According to GGA-PBEsol, SrLi₄N₂ (#141) (-1% (001) biaxial strain) has a lattice constant a of 3.749 Å, a lattice constant c of 26.82 Å, a density of 2.527 g/cm³, a mean distance to the nearest neighbour of 2.047 Å, a shortest distance from Li to its first shell of neighbours of 1.878 Å and a longest distance from Li to its first shell of neighbours of 2.205 Å. In experiments on unstrained SrLi4N2 (tetragonal SrLi4N2 type, I41/amd), a = 3.822, c = 27.042 Å (X-ray diffraction).

According to GGA-PBEsol, Sn₄CGe₃ (#38) has a formation energy of 0.4 eV per atom.

According to GGA-PBE, cubic perovskite strontium hafnium oxide has a computed smallest direct gap of 4.002 eV. Measurements on SrHfO3 (Pnma) find a band gap of 6.1 eV (film, spectroscopic ellipsometry).

According to rev-vdW-DF2, HfSSe (#156) has a volume of 23 Å³ per atom.

At the revTPSS level, MgGa5 (P-6m2) shows a density of states within about 0.2 eV of the Fermi level of 0.396 states/eV per atom.

At the GGA-PBE level, GeSiCSn (#25) (4 GPa) shows a lattice constant a of 3.225 Å, a lattice constant b of 3.956 Å, a lattice constant c of 5.541 Å, a density of 5.435 g/cm³, a mean distance to the nearest neighbour of 2.106 Å and a shortest distance from Ge to its first shell of neighbours of 2.383 Å.

At the GGA-PBEsol level, brownmillerite In₂Sr₂O₅ shows a volume of 15 Å³ per atom. As measured, it has a volume of 15.46 Å³/atom (diffraction).

At the RPBE level, Mn2P (P-62m) (spins ferromagnetic) shows a density of states within about 0.2 eV of the Fermi level of 0.897 states/eV per atom, a spin polarisation near the Fermi level of 56.25 % and a largest spin moment on one atom of 2.837 μB. As measured, Mn2P (hexagonal, P-62m) has an ordered moment of 0.02 μB (for Mn, 4.2 K, Mn I site).

At the GGA-PBE level, TiHfGe₂ (#31) (lattice parameters set to HfTiSi₂ values) shows a mean distance to the nearest neighbour of 2.572 Å and a mean distance from the Ge site to its 9 nearest neighbours of 2.664 Å.

According to GGA-PBE, 3C-carborundum has a bulk modulus of 213 GPa. In the lab, SiC (F-43m) shows a bulk modulus of 225 GPa (β (3C), 298 K, from elastic constants).

According to PBE+D3(BJ), 1T-tantalum(IV) sulfide (8 GPa) has a resistivity times mean free path, ρλ (in the basal plane) of 9.505 10⁻¹⁶ Ω m² and a resistivity times mean free path, ρλ (along c) of 21.89 10⁻¹⁶ Ω m².

At the MACE-MPA-0 (machine-learned potential) level, Ni2AgIn (P-6m2) (+3% biaxial strain in the (0001) plane, other dimensions held) shows an energy relative to the unstrained cell of 16.27 meV/atom and a mean in-plane stress, positive in tension of 4.504 GPa.

According to GGA-PBE, In₄AgNi (#97) (-0.5% (001) biaxial strain) has a density of states within about 0.2 eV of the Fermi level of 0.499 states/eV per atom, an energy relative to the unstrained cell of 0.376 meV/atom and a mean in-plane stress, positive in tension of -0.449 GPa.

According to RPBE, AlAg (#59) (+2.4% (010) biaxial strain) has a volume of 18 Å³ per atom. Measurements on unstrained AlAg (R-3m) find a volume of 17.18 Å³/atom (diffraction).

At the GGA-PBEsol level, MoV₂TaCN₃ (#156) (-1.2% (0001) biaxial strain) shows a density of states at the Fermi level of 0.273 states/eV per atom.

According to PW91, In₂Sr (#194) (+1% strain applied along the [1-100] axis) has a density of states within about 0.2 eV of the Fermi level of 0.175 states/eV per atom.

At the mBJ level, FePO3 (R3m) shows a largest spin moment on one atom of 4.071 μB.

According to GGA-PBE, copper has a bulk modulus of 140 GPa. Experiment gives it a bulk modulus of 131 GPa (approximate).

At the SevenNet-l3i5 (machine-learned potential) level, V₃NbO₈ (#65) shows a volume of 11 Å³ per atom.

At the GFN1-xTB (tight binding) level, ZrWS₄ (#164) (remark: doubtful: it relaxed to a cell whose proportions differ from the given one's by over 8%) shows a lowest optical phonon at the zone centre (negative if imaginary) of 15.98 cm⁻¹.

According to WC, tausonite (strontium titanium oxide) (-4.5% (001) biaxial strain) has a volume of 11 Å³ per atom. Measurements on unstrained SrTiO3 (Pm-3m) find a volume of 11.91 Å³/atom (diffraction).

At the MACE-MPA-0 (machine-learned potential) level, PdCoGe2 (Pmm2) (remark: without LO-TO splitting) shows a highest zone-center phonon of 216 cm⁻¹.

According to r²SCAN, TlGeI₃ (#160) has a volume of 44 Å³ per atom.

According to HSE06@PBE, Li₂NaF₃ (#10) has a computed smallest direct gap of 9.854 eV.